Simulation summary

According to SevenNet-l3i5 (machine-learned potential), tetragonal Ca$_6$As$_2$I$_2$ClBr$_3$ (P-4m2) has a ΔH$_f$ of -1.75 eV per atom.
At the revTPSS level, the tetragonal InTe (101) surface (I4/mcm) (10.8 Å thick layer) (remark: doubtful: it includes the strain energy of another functional's geometry) shows a surface energy of 0.39 J/m2.
At the DFT-PBE level, zinc-blende BeS (F-43m) shows a mean atomic volume of 14.5 Å³/atom.
According to DFT-HSE06, Ge substituting for Si (site 1 of 2) in ScSi2NbO8 (I-4m2) (1 in 6) has a calculated largest eigenvalue gap in the neighborhood of the Fermi level of 4.396 eV and a calculated highest occupied to lowest unoccupied eigenvalue gap of 4.396 eV.
At the DFT-PBE level, the rhombohedral Al$_2$In$_3$As$_2$Sb$_3$ (11-20) surface (R3m) (4.4 Å thick layer) shows an EA of 3.73 eV.
At the HSE06@PBE level, a nanosheet of orthorhombic TlI (1-layer-thick film) shows a calculated bandgap of 3.40 eV. In the lab, bulk TlI (Cmcm) shows a band gap of 2.87 eV (single crystal, 2 K, polarised reflectance).
At the SevenNet-0 (machine-learned potential) level, the (11-20) surface of niccolite (NiAs) (5.5 Å thick layer) shows a surface energy of 0.88 J/m2.
At the LDA (VWN) level, a (111) film of RuGe2 (about 14 Å thick) shows a density of states within about 0.2 eV of the Fermi energy of 0.638 states/eV per atom.
According to DFT-PBEsol, monoclinic NbYO$_4$ (P2/c) has a calculated largest eigenvalue gap in the neighborhood of the Fermi level of 3.375 eV and a calculated highest occupied to lowest unoccupied eigenvalue gap of 3.375 eV. As measured, NbYO4 (monoclinic fergusonite, C2/c) has a band gap of 4.56 eV (powder, 300 K, diffuse reflectance).
According to SevenNet-l3i5 (machine-learned potential), a neutral nitrogen vacancy defect in rhombohedral NaNCO (R3m) (32-atom cell, chemical potentials of the pure elements) has a defect formation energy of 2.25 eV.
According to DFT-r2SCAN, a neutral S interstitial in Co3S4 (I41/amd) (28-atom cell, Co-rich) (remark: doubtful: it includes the strain energy of another functional's geometry) has a defect formation energy of 4.05 eV.
At the DFT-PBE level, the orthorhombic GaNi$_2$As (100) surface (Pmn2$_1$) (10.4 Å thick layer) shows a surface energy of 1.22 J/m2.
According to PBE+D4, a (001) film of Mg2Ag (about 10 Å thick, with Zn for the outermost Mg) has a work function Φ of 3.89 eV.
According to DFT-PBEsol, a substitutional indium impurity at the cadmium site in orthorhombic CdS (Imm2) ((110)-oriented, in-plane biaxial strain of -1%, 1 of 16 sites doped) has a substitution energy E$_{sub}$ of 0.76 eV.
At the DFT (LDA) level, Cd substituting for In in NaInF4 (R-3m) (1 in 4) (remark: doubtful: a missing or small moment may come from starting with too little spin, or none) shows a calculated largest eigenvalue gap in the neighborhood of the Fermi level of 3.879 eV and a calculated highest occupied to lowest unoccupied eigenvalue gap of 0.000 eV.
According to PET-MAD-S 1.6 (machine-learned potential), a nanosheet of PtZrHfS$_6$ (remark: doubtful: the cell and its end members may not have kept one structure) has an alloy formation energy referenced to the corresponding HfPt$_2$S$_6$ and HfZr$_2$S$_6$ sheets of 53.46 meV/atom.
According to PBE+D3(BJ), the (0001) surface of low quartz (SiO$_2$) (5.5 Å thick layer) has an ionization energy of 8.51 eV. Measurements on SiO2 (amorphous) find an ionisation energy of 9.4 eV.
According to DFT-PBEsol, rhombohedral Al$_2$InLuO$_6$ (R3) has a ΔH$_f$ of -2.91 eV per atom.
According to MACE-MPA-0 (machine-learned potential), the orthorhombic NaKTe (001) surface (Pnma) (13.9 Å thick layer) has a surface energy of 0.29 J/m2.
At the vdW-DF-cx level, a neutral niobium self-interstitial in rhombohedral Nb$_2$LiNaO$_6$ (R3) (40-site supercell) shows a total magnetic moment per cell of 1 Bohr magnetons and a maximum local spin moment of 0.450 Bohr magnetons.
According to DFT-r2SCAN, a nanosheet of MoPBr (remark: doubtful) has an EA of 3.22 eV.
At the DFT-PBEsol level, a neutral hafnium vacancy defect in anatase HfO$_2$ (O-rich environment, 30 atoms per supercell) (remark: doubtful) shows a defect formation energy of 7.48 eV.
According to revPBE, the cubic BiIn (110) surface (F-43m) (14.2 Å thick layer) (remark: doubtful: it includes the strain energy of another functional's geometry) has a surface energy of 0.15 J/m2.
According to DFT-PBEsol, a neutral Hf vacancy in Hf2CO (R-3m) (28-atom cell) has a density of states within about 0.4 eV of the Fermi energy of 0.248 states/eV per atom.